{"formula": "CaCuAs", "sg": "I41md", "xc": "MACE-MPA-0 (machine-learned potential)", "G_Hill [GPa]": 33.42, "VRH Young's modulus [GPa]": 85.42, "elastic constant C11 [GPa]": 108.9, "elastic constant C12 [GPa]": 30.29, "elastic constant C13 [GPa]": 41.69, "elastic constant C33 [GPa]": 138.8}
{"formula": "Pt2NiAg3", "sg": "C2/m", "case": "cell parameters taken from Pt2NiCu3", "xc": "PET-OMat-S (machine-learned potential)", "G_Hill [GPa]": 106.8, "VRH Young's modulus [GPa]": 293.1, "Poisson's ratio νH in the Hill approximation": 0.372, "polycrystalline P-wave velocity [km/s]": 5.649, "polycrystalline transverse sound velocity [km/s]": 2.552, "elastic Debye temperature θD [K]": 364.1}
{"formula": "ordered MgSe0.25S0.25Te0.5", "sg": "Aem2", "xc": "PBEsol", "G_Hill [GPa]": 13.88, "VRH Young's modulus [GPa]": 37.66, "Poisson's ratio νH in the Hill approximation": 0.357, "polycrystalline P-wave velocity [km/s]": 4.293, "polycrystalline transverse sound velocity [km/s]": 2.026}
{"formula": "Zr3CoSi3", "sg": "C2/m", "xc": "PET-OMat-S (machine-learned potential)", "G_Hill [GPa]": 89.28, "VRH Young's modulus [GPa]": 222.7, "Poisson's ratio νH in the Hill approximation": 0.247, "polycrystalline P-wave velocity [km/s]": 6.668, "polycrystalline transverse sound velocity [km/s]": 3.864, "elastic Debye temperature θD [K]": 501.1}
{"formula": "MgCuInTe3", "sg": "Cm", "xc": "PET-OMat-S+D3(BJ) (machine-learned potential)", "G_Hill [GPa]": 15.09, "VRH Young's modulus [GPa]": 40.70, "Poisson's ratio νH in the Hill approximation": 0.348, "polycrystalline P-wave velocity [km/s]": 3.512, "polycrystalline transverse sound velocity [km/s]": 1.694, "elastic Debye temperature θD [K]": 180.8}
{"formula": "B5N3As2", "sg": "Cm", "xc": "MACE-MPA-0 (machine-learned potential)", "remark": "doubtful: it relaxed to a cell whose proportions differ from the given one's by over 8%", "G_Hill [GPa]": 127.7, "VRH Young's modulus [GPa]": 316.7, "Poisson's ratio νH in the Hill approximation": 0.240, "estimated Vickers hardness (empirical correlation) [GPa]": 19.29, "polycrystalline P-wave velocity [km/s]": 8.942, "polycrystalline transverse sound velocity [km/s]": 5.231}
{"formula": "Rb3TeO3F3", "sg": "R3", "case": "on the lattice of Cs3TeO3F3", "xc": "r2SCAN", "G_Hill [GPa]": 9.75, "VRH Young's modulus [GPa]": 23.93, "elastic constant C11 [GPa]": 32.51, "elastic constant C12 [GPa]": 11.07, "elastic constant C13 [GPa]": 9.08}
{"formula": "Mg4Ta2O9", "sg": "P-3", "xc": "MACE-MPA-0 (machine-learned potential)", "remark": "doubtful", "G_Hill [GPa]": 55.74, "VRH Young's modulus [GPa]": 143.5, "energy measured from that of the P-3c1 ordering with an unlike-pair fraction of 50% [meV per atom]": 191.0, "Poisson's ratio νH in the Hill approximation": 0.287, "polycrystalline P-wave velocity [km/s]": 5.697, "polycrystalline transverse sound velocity [km/s]": 3.111}
{"formula": "RePd2Co", "sg": "I4/mmm", "xc": "PET-OMat-S (machine-learned potential)", "G_Hill [GPa]": 101.6, "VRH Young's modulus [GPa]": 264.5, "elastic constant C11 [GPa]": 291.7, "elastic constant C12 [GPa]": 198.9, "elastic constant C13 [GPa]": 167.6, "elastic constant C33 [GPa]": 348.3}
{"formula": "NbZn2Al", "sg": "P4/mmm", "xc": "PET-MAD-S 1.6 (machine-learned potential)", "G_Hill [GPa]": 74.20, "VRH Young's modulus [GPa]": 186.4, "elastic constant C11 [GPa]": 189.9, "elastic constant C12 [GPa]": 96.61, "elastic constant C13 [GPa]": 94.94, "elastic constant C33 [GPa]": 193.4}
{"formula": "VRu7", "sg": "Fm-3m", "xc": "MACE-MPA-0 (machine-learned potential)", "G_Hill [GPa]": 168.6, "VRH Young's modulus [GPa]": 425.7, "elastic constant C11 [GPa]": 460.7, "elastic constant C12 [GPa]": 217.7, "elastic constant C44 [GPa]": 210.0, "Poisson's ratio νH in the Hill approximation": 0.263}
{"formula": "Sr2CuSb", "sg": "Fm-3m", "xc": "PET-OMat-S (machine-learned potential)", "G_Hill [GPa]": 19.13, "VRH Young's modulus [GPa]": 48.15, "elastic constant C11 [GPa]": 64.99, "elastic constant C12 [GPa]": 17.34, "elastic constant C44 [GPa]": 16.51, "Poisson's ratio νH in the Hill approximation": 0.259}
{"formula": "orthorhombic perovskite MgTiO3", "xc": "rigid-ion Morse (force field)", "G_Hill [GPa]": 105.0, "VRH Young's modulus [GPa]": 264.9, "Poisson's ratio νH in the Hill approximation": 0.262, "polycrystalline P-wave velocity [km/s]": 9.070, "polycrystalline transverse sound velocity [km/s]": 5.149, "elastic Debye temperature θD [K]": 788.9, "experimental value": "MgTiO3 (R-3): Debye temperature 687 K (from elastic constants, from the density and sound velocities measured by Liebermann); MgTiO3 (ilmenite structure, R-3): longitudinal speed of sound 8.38 km/s (polycrystal), transverse speed of sound 4.49 km/s (polycrystal)"}
{"formula": "CrFe2S4", "sg": "Cm", "xc": "MACE-MPA-0 (machine-learned potential)", "G_Hill [GPa]": 51.00, "VRH Young's modulus [GPa]": 121.8, "Poisson's ratio νH in the Hill approximation": 0.194, "polycrystalline P-wave velocity [km/s]": 5.250, "polycrystalline transverse sound velocity [km/s]": 3.234, "elastic Debye temperature θD [K]": 438.7}
{"formula": "Sc4RuAu2Ga", "sg": "R-3m", "xc": "MACE-MPA-0 (machine-learned potential)", "G_Hill [GPa]": 35.92, "VRH Young's modulus [GPa]": 95.19, "elastic constant C11 [GPa]": 142.6, "elastic constant C12 [GPa]": 70.51, "elastic constant C13 [GPa]": 57.59, "elastic constant C33 [GPa]": 160.5}
{"formula": "Ga3Se2S", "sg": "P3m1", "case": "external pressure of 3 GPa", "xc": "PET-OMat-S+D3(BJ) (machine-learned potential)", "G_Hill [GPa]": 30.14, "VRH Young's modulus [GPa]": 76.17, "elastic constant C11 [GPa]": 120.5, "elastic constant C12 [GPa]": 36.53, "elastic constant C13 [GPa]": 25.21, "elastic constant C33 [GPa]": 80.20}